First-principles data

wurtzite GaN (P63mc), under biaxial strain of -0.5% in the (0001) plane / PET-OMAD-S (machine-learned potential) / V/N 11 Å3/atom [expt.: unstrained GaN (P63mc): volume = 11.52 Å³/atom (diffraction)]
Pd2PtNiSi4 (Pm) / SevenNet-0 (machine-learned potential) / V/N 14 Å3/atom